At the rMS-RPBEl level, Cd2InSn [P21/m] (remark: doubtful: it includes the strain energy of another functional's geometry) shows an E_form of 0.05 eV atom⁻¹.
According to r²SCAN, ordered Hf0.5Ti1.5P [I4mm] has an E_form of -1.17 eV atom⁻¹.
At the BEEF-vdW level, Hf2Ti3Cr2N7 [R3m] (remark: doubtful: it includes the strain energy of another functional's geometry) shows an E_form of -1.28 eV atom⁻¹.
According to HSE06, FePTe [P21/c] has an E_form of -0.08 eV atom⁻¹.
At the r²SCAN level, BeHg2PbTe4 [R3m] shows an E_form of -0.19 eV atom⁻¹.
At the rev-vdW-DF2 level, AuSi4P2 [C2/m] (remark: doubtful: it includes the strain energy of another functional's geometry) shows an E_form of 0.07 eV atom⁻¹.
According to SCAN, PdYMg [Pnma] (remark: doubtful: it includes the strain energy of another functional's geometry) has an E_form of -0.81 eV atom⁻¹.
At the PBEsol level, RuCoMn3Ge3 [P6322] shows an E_form of -0.10 eV atom⁻¹.
At the PBEsol level, ordered ZrIrSi0.75Ge0.25 [Pm] shows an E_form of -1.12 eV atom⁻¹.
At the SOGGA11 level, gamma''-Ni3Nb shows an E_form of -0.28 eV atom⁻¹. Experimentally, Ni3Nb (Pmmn) has a formation enthalpy of -130 kJ/mol (give or take 0.049, by calorimetry).
According to rev-vdW-DF2, Au5Al [Pmmn] (remark: doubtful: it includes the strain energy of another functional's geometry) has an E_form of -0.18 eV atom⁻¹.
At the SevenNet-0 (machine-learned potential) level, Ti4CuRh [P4/mmm] shows an E_form of -0.40 eV atom⁻¹.
According to HSE06, Sn2Ti6As [P-62m] has an E_form of -0.59 eV atom⁻¹.
According to HSE06, InSc2YN4 [Cm] (remark: doubtful: it includes the strain energy of another functional's geometry) has an E_form of -1.43 eV atom⁻¹.
At the LDA level, Ga2Co [P4/mmm] shows an E_form of -0.36 eV atom⁻¹.
According to PBEsol, Sc3InAlN5 [R3m] has an E_form of -1.43 eV atom⁻¹.